Computed values

rock-salt caesium chloride
functional: RPBE
low-frequency dielectric constant: 7.8
lab value: CsCl (Pm-3m): static permittivity = 6.95

GeSiO₄ in P4̄2₁m, #113
functional: PBE
low-frequency dielectric constant: 13.8

CuZnS₂ in Pmc2₁, #26, -1.5% [100] uniaxial strain
functional: PET-OMAD-S (machine-learned potential)
E_strain: 0.672 meV/atom
applied uniaxial stress (σ > 0 for tension): -0.767 GPa

Ti₂WAl₅ in Pmm2, #25, (001) biaxial strain, ε = -1%
functional: PBEsol
cell volume per atom: 15.2 Å³/atom

Li3CrS4 in P-43m
functional: PET-OMat-S (machine-learned potential)
bulk modulus: 12 GPa

ZrHfO₄ in P2₁, #4, with the lattice vectors of ZrTiO₄
functional: r²SCAN
CBM effective mass: 1.58 m₀

B2 ScAg in Pm3̄m, #221
functional: vdW-DF-C09
cell volume per atom: 19.2 Å³/atom
lab value: volume = 19.86 Å³/atom (diffraction)

Mn₂VSbTe₅, 2D sheet, in-plane strain: +3%, biaxial
functional: PBE
calculated band-gap energy: 0.00 eV

Rb₄ZnHgCl₈ in Pm, #6, with the lattice vectors of Cs₄ZnHgCl₈
functional: r²SCAN
remark: doubtful
hole conductivity effective mass (directional harmonic mean): 1.482 m₀

Sr₂Hg₂CTe in P6̄, #174, with the lattice vectors of Ca₂Hg₂CTe
functional: PBE
calculated band-gap energy: 0.00 eV

CdZnGeO4 in Pmc21, at 4 GPa
functional: PBE
cell parameter a: 2.984 angstrom
b lattice parameter: 5.299 angstrom
length of lattice vector c: 9.602 angstrom
mass per unit volume: 6.878 g cm⁻³
mean NN distance: 1.992 angstrom
average Ge-site bond length (6 nearest neighbors): 1.946 angstrom

SiGe in P63/mmc
functional: PBE
average DOS within approximately ±0.2 eV of the Fermi level: 0.353 states/eV per atom
average electron speed at the Fermi level: 11.78 10⁵ m/s
total energy per atom referenced to the wurtzite (B4) structure: 298.8 meV/atom